Computed values

SiGe in Pmma (+2.4% biaxial (100) strain at constant perpendicular cell length) was studied in GFN1-xTB (tight binding) (remark: without LO-TO splitting), where its ω_max(Γ) equals 398 1/cm. When Si0.5Ge0.5 (diamond-type random alloy, Fd-3m) is measured, the highest zone-centre phonon is 490 cm⁻¹ (film, 300 K, Raman scattering).

lead tin titanium oxide (Pb2SnTiO6) in R3m was studied in DFT-PBEsol, where its atomic volume equals 13.0 Å³/atom.

Within GLLB-SC, cadmium mercury zinc telluride (CdHgZn3Te5) in Cm is found to have a conduction-band effective mass of 0.07 m_e.

Within PBE+D3(BJ), WMoS3Se in P3m1 (+1.5% biaxial strain in the (0001) plane) is found to have a low-frequency dielectric constant of 13.0.

Within DFT (LDA), h-BN in P63/mmc is found to have an atomic volume of 8.6 Å³/atom. When it is measured, the volume is 9.04 Å³/atom (diffraction).

magnesium cadmium zinc oxide (MgCdZn2O4) in Pmm2 (under biaxial strain of -2% in the (100) plane) was studied in DFT (LDA), where its conduction-band effective mass equals 0.17 m_e.

Within vdW-DF-cx, manganese sulfide (MnS) in Cmc21 (-1% axial strain in the [001] direction) is found to have a maximum spin magnetic moment on a single atom of 4.077 Bohr magnetons. In experiments on unstrained MnS (α, Fm-3m), the ordered moment is 5 μB (for Mn, 4.2 K).

TaWS2Se2 in P3m1 (-1.5% biaxial strain in the (0001) plane) was studied in PBE+D3(BJ), where its atomic volume equals 18.8 Å³/atom.

Within PW91, intermetallic ScZrVMn in Pmmm (+2.25% [100]/[010] shear strain) (remark: not the ground state) is found to have an electronic DOS in a window of about ±0.2 eV centered on the Fermi energy of 1.322 states/eV per atom, a ⟨v_F⟩ of 2.469 10⁵ m/s, a DOS spin polarization near E_F of -37.19 % and a maximum spin magnetic moment on a single atom of 1.868 Bohr magnetons.

lithium yttrium indium phosphide (LiYInP2) in Pmmm (cell parameters taken from LiYAgP2) was studied in DFT-PBEsol (remark: doubtful: the k-mesh, or the interpolation on it, may be too coarse), where its electronic DOS in a window of about ±0.2 eV centered on the Fermi energy equals 0.343 states/eV per atom.

hafnium zirconium nitride (Hf3Zr2N5) in R-3m was studied in DFT-r2SCAN, where its atomic volume equals 11.7 Å³/atom.

FeOCl in P2/c (-0.5% axial strain in the [100] direction) was studied in rev-vdW-DF2, where its maximum spin magnetic moment on a single atom equals 3.555 Bohr magnetons, its energy difference ΔE with respect to the unstrained lattice equals 0.163 meV atom⁻¹ and its uniaxial stress (tension positive) equals -0.560 GPa.

Within DFT-PBEsol, intermetallic In2GaBi3 in C222 (under biaxial strain of -1.6% in the (100) plane) (remark: doubtful) is found to have an energy difference ΔE with respect to the unstrained lattice of 3.275 meV atom⁻¹.

Within vdW-DF, cadmium vanadium oxide (CdVO3) in Cmcm is found to have a computed bandgap energy of 0.28 eV.

Within DFT-PBE, elpasolite (AlNaK2F6) (under biaxial strain of -0.75% in the (111) plane) is found to have a conduction-band effective mass of 0.54 m_e.

SiSn in C222 was studied in DFT-r2SCAN, where its electronic DOS in a window of about ±0.4 eV centered on the Fermi energy equals 0.397 states/eV per atom.